We ran GFN1-xTB (tight binding) on rhombohedral ordered In0.4Ga0.6As in R3m (constrained to the In2Ga3P5 lattice) (remark: without LO-TO splitting) and found that its top optical phonon is 282 cm-1. Measurements on unstrained In0.4Ga0.6As (alloy, F-43m) find a highest zone-centre phonon of 260 cm⁻¹ (far-infrared reflectivity). We ran PBE on beta′-CdAg and found that its volume is 18.9 Å³/atom. Measurements on it find a volume of 18.46 Å³/atom (diffraction). We ran PET-OMAD-S (machine-learned potential) on orthorhombic W2MoSi6 in C222 (uniaxial strain ε = +1.6% along [100]) and found that its energy relative to the unstrained cell is 3.510 meV/atom and its uniaxial stress, positive in tension is 5.219 GPa. When a sheet of PbBi2Te4 is calculated with LAK, the energy of formation is -0.24 eV/atom. We ran PBE on cubic Li2RhGa in F-43m and found that its volume is 13.6 Å³/atom. Experimentally, Li2RhGa (F-43m) has a volume of 13.72 Å³/atom (diffraction). We ran rev-vdW-DF2 on trigonal Ge2SbGaTe5 in P3m1 (-4.5% (0001) biaxial strain) and found that its lattice constant a is 4.006 Å, its lattice constant c is 17.55 Å, its density is 6.639 g/cm³, its mean distance to the nearest neighbour is 2.878 Å, its shortest distance from Te to its first shell of neighbours is 2.723 Å and its longest distance from Te to its first shell of neighbours is 3.148 Å. When hexagonal Cs3NbAl2C3 in P-62m (shear strain of +4.5% between the [1-100] and [11-20] directions) is calculated with PBE, the energy relative to the unstrained cell is 4.183 meV/atom and the shear stress is 1.439 GPa. When rhombohedral AgCuBr2 in R3m (uniaxial strain ε = +0.75% along [0001]) is calculated with PBE, the volume is 27.0 Å³/atom.